First-principles data

SnSeTe (Pnma, no. 62), (010) face, 8.1 Å film | GGA-PBEsol | mean distance to the closest neighbouring atom 2.682 Å | vertical distance between the film's topmost and bottommost nuclei 6.308 Å | shortest interatomic distance d_min 2.579 Å
ZrNiSi2 (Cmcm, no. 63) | SevenNet-l3i5 (machine-learned potential) | G_Hill 47.54 GPa | Hill Young's modulus E_H 129.6 GPa | Voigt-Reuss-Hill Poisson ratio ν_VRH 0.363 | longitudinal sound speed in the polycrystalline material 6.163 km s⁻¹ | isotropic aggregate V_S 2.857 km s⁻¹ | elastic Debye temperature θ_D 391.2 K
CoTeBr (Cm), neutral Br vacancy, 36-atom cell, from the pure elements | PET-OMat-S (machine-learned potential) (remark: doubtful: it includes the strain energy of another functional's geometry) | defect formation energy 1.95 eV
TiPt2Cu (P4/mmm, no. 123), (110) face, 6.8 Å film | optB88-vdW (remark: doubtful: it includes the strain energy of another functional's geometry) | γ_surf 1.61 J/m2
Zr5S8 (C2/m, no. 12) | WC | N(E) within ~0.4 eV of E_F 0.437 states/eV per atom
CrAlF6 (R-3) | DD-PBE0 | computed widest DOS gap near the Fermi level E_F 8.961 eV | computed gap between the highest occupied and lowest unoccupied levels 8.961 eV | largest atomic spin magnetic moment 2.874 μB
In2PAs (Pmm2, no. 25), neutral P vacancy (site 2 of 3), 32-atom cell, from the pure elements | MACE-MPA-0 (machine-learned potential) | defect formation energy 1.91 eV
Eu2SO6 (C2/c, no. 15) | GGA-PBEsol | a 13.56 Å | unit-cell parameter b 4.195 Å | c 8.132 Å
YbMnSb2 (P4/nmm), neutral Mn vacancy, 32-atom cell | GGA-PBEsol (remark: doubtful: the moment doesn't fit the electron count, so bands are partly filled on this k-mesh) | M_tot per cell 2.743 μB | largest atomic spin magnetic moment 3.288 μB
CaTl3 (Pm-3m), (111) surface, 22.0 Å film | HSE | work function Φ 3.55 eV
δ′-NbN (P63/mmc), Cd substituting for Nb, 1 in 18 | r2SCAN+SOC (remark: doubtful: it includes the strain energy of another functional's geometry) | energy of substitution 4.70 eV
Al8Si (I4/mmm, no. 139), (101) face, 14.4 Å film | r²SCAN | mean distance to the closest neighbouring atom 2.746 Å | vertical distance between the film's topmost and bottommost nuclei 13.12 Å | shortest interatomic distance d_min 2.697 Å
PbO2 (Pnma), (001) surface, 14.1 Å film | AM05 (remark: doubtful: the cells may differ in a second way, such as a distortion that only some of them made, so their differences needn't come from the stated change) | computed minimum vertical band gap 0.292 eV
Sr2CuInO3S (P4/nmm, no. 129), K incorporated on the Sr sublattice (4-fold site), 1 in 8 | GGA-PBEsol | computed widest DOS gap near the Fermi level E_F 1.079 eV | computed gap between the highest occupied and lowest unoccupied levels 0.000 eV; vs experiment: undoped Sr2CuInO3S (P4/nmm): band gap 2.29 eV (powder, diffuse reflectance)
Nb4Au (C2/m, no. 12), (100) face, 13.4 Å film | PET-MAD-S 1.6 (machine-learned potential) | γ_surf 3.30 J/m2
Mg4Pt3 (R-3m, no. 166), (0001) face, 14.1 Å film | r2SCAN+SOC | work function Φ 3.33 eV
Mn3Sn (P63/mmc, no. 194), (10-10) face, 4.6 Å film | r²SCAN | N(E) within ~0.2 eV of E_F 0.482 states/eV per atom | spin polarization near the Fermi level -2.49 % | largest atomic spin magnetic moment 3.964 μB
MgSc4C2S (P-6m2, no. 187), neutral Sc vacancy (6-fold site), 32-atom cell | r²SCAN | average nearest-neighbor outward relaxation at the defect site 0.096 Å | maximum host-atom displacement 0.185 Å
Bi3SbSe3 (P21/m, no. 11), Ge incorporated on the Bi sublattice (next to 1 Sb and 5 Se), 1 in 12 | r²SCAN | a 9.092 Å | unit-cell parameter b 4.228 Å | c 12.23 Å | mean distance between the dopant and its 6 nearest neighbours 2.797 Å | atomic volume change ΔΩ/Ω_0 1.708 %
Ta2PtPd4 (C2/m, no. 12), (001) face, 12.6 Å film | TM | computed energy band gap 0.00 eV
Mn2CoO6 (C2/m, no. 12) | HSE (remark: not the ground state) | largest atomic spin magnetic moment 2.806 μB
Au3Cu (P63/mmc), (0001) surface, 11.7 Å film | r2SCAN+SOC | work function Φ 5.21 eV
beta-OsP4, (001) face, 18.7 Å film | GGA-PBEsol | valence band maximum below the vacuum level 5.18 eV
TaAsO5 (P4/n, no. 85), (100) face, 6.6 Å film | r2SCAN+D3(BJ) | electron affinity χ 5.31 eV